First-principles data

| Compound | Symmetry | Theory | Result | measured |
|---|---|---|---|---|
| tetragonal (H$_{3}$O)$_{2}$TiF$_{6}$ | P4$_{1}$2$_{1}$2 | HSE06 with spin-orbit coupling | E$_{g}$ (HSE06+SOC) 7.12 eV; HSE06 spin splitting at the valence band maximum 0.000 meV; linear spin-splitting coefficient at the valence band maximum (HSE06) 0.00 eV Å; Rashba contribution to the spin texture at the valence band edge (HSE06) 0.00 %; conduction-band-edge spin splitting calculated with HSE06 0.000 meV; valley splitting Δ$_{v}$ of the valence band edge at the HSE06 level 0.000 meV | - |
| hexagonal CdTe | - | HSE06 with spin-orbit coupling | E$_{g}$ (HSE06+SOC) 1.31 eV; HSE06 spin splitting at the valence band maximum 0.000 meV; linear spin-splitting coefficient at the valence band maximum (HSE06) 0.00 eV Å; Rashba contribution to the spin texture at the valence band edge (HSE06) 0.00 %; conduction-band-edge spin splitting calculated with HSE06 0.000 meV; HSE06 k-linear spin-splitting coefficient at the CBM 0.11 eV Å | CdTe (P63mc): band gap = 1.47 eV (film, UV-Vis absorption) |
| monoclinic Ga$_{5}$As$_{3}$Te$_{3}$ | Pc | HSE06 with spin-orbit coupling | E$_{g}$ (HSE06+SOC) 0.27 eV; HSE06 spin splitting at the valence band maximum 6 meV; linear spin-splitting coefficient at the valence band maximum (HSE06) 0.43 eV Å; Rashba contribution to the spin texture at the valence band edge (HSE06) 77 %; proportion of spin along one axis at the top of the valence band (HSE06 functional) 72 %; HSE06-calculated overall uniaxial share of spin polarisation at the valence band edge 51 % | - |